First-principles data

1. Au$_{2}$Ca$_{5}$ (C2/c): r2SCAN+rVV10 average volume per atom 31 Å3/atom [measured: volume 31.50 Å³/atom (diffraction)]
2. Al$_{3}$PdTh (I4mm): DFT (r2SCAN) average volume per atom 20 Å3/atom
3. SrNi2Si (Pmmn): r2SCAN+rVV10 average volume per atom 18 Å3/atom
4. ordered Cd$_{0.2}$Zn$_{0.8}$Se (I-4m2): DFT (r2SCAN) average volume per atom 24 Å3/atom
5. Sr2MnO4 (I4/mmm): r2SCAN+U average volume per atom 13 Å3/atom [measured: volume 12.80 Å³/atom (diffraction)]
6. AlIrSc (Pnma), non-spin-polarized: DFT (r2SCAN) average volume per atom 17 Å3/atom
7. ordered Mg$_{0.2}$Zn$_{0.8}$Te (P3m1): r2SCAN+rVV10 average volume per atom 29 Å3/atom
8. Fe$_{3}$ZrSi$_{2}$ (Pmmn): DFT (r2SCAN) average volume per atom 14 Å3/atom